Computed values

Experiment gives TiCoSb (half-Heusler, F-43m) at ambient pressure a highest zone-centre phonon of 264 cm⁻¹ (300 K, Raman spectroscopy). We ran MACE-MPA-0 (machine-learned potential) on half-Heusler TiCoSb in F-43m (at 2 GPa) (remark: without LO-TO splitting) and found that its highest optical phonon frequency at Γ is 237 1/cm. We ran PET-OMAD-S (machine-learned potential) on Si3C in No. 160 (ε_[0001] = -2%, uniaxial) (remark: without LO-TO splitting) and found that its highest optical phonon frequency at Γ is 744 1/cm. We ran GGA-PBE on Li2BaSi4 in Ima2 (remark: without LO-TO splitting) and found that its highest optical phonon frequency at Γ is 486 1/cm. Experimentally, Ge (P63/mmc) has a highest zone-centre phonon of 299 cm⁻¹ (4-layer polytype, powder, Raman). When hexagonal-diamond germanium in No. 194 is calculated with r²SCAN (remark: without LO-TO splitting), the highest optical phonon frequency at Γ is 299 1/cm. We ran GGA-PBE on NbMoN2 in No. 187 (remark: without LO-TO splitting) and found that its highest optical phonon frequency at Γ is 564 1/cm. We ran MACE-MPA-0 (machine-learned potential) on Co2ZnAs in No. 225 (remark: without LO-TO splitting) and found that its highest optical phonon frequency at Γ is 208 1/cm. When Ge3Si in R3m (+2.4% biaxial strain in the (11-20) plane) is calculated with SevenNet-0 (machine-learned potential) (remark: without LO-TO splitting), the highest optical phonon frequency at Γ is 313 1/cm. When IrSn2 in No. 225 (pressurized to 3 GPa) is calculated with PET-OMat-S (machine-learned potential) (remark: without LO-TO splitting), the highest optical phonon frequency at Γ is 147 1/cm.